Simulation summary

With DFT-HSE06, we obtain for calcium tungstate (I4_1/a) an energy of formation of -2.7 eV/atom. Measurements on CaWO4 (I41/a) find a formation enthalpy of -1645 kJ/mol (298 K, Barin's thermochemical tables).

Calculations on a (151)-oriented surface of SmSnBi (Cmcm) with r²SCAN+rVV10 yield a work function of 3.9 eV.

Calculations on Ti3CdC2 (P63/mmc) with DFT-r2SCAN yield a shear modulus of 91 GPa and a Young's modulus of 227 GPa.

With r²SCANh, we obtain for CaLaMgSbO6 (Pc) a theoretical band gap of 5.6 eV.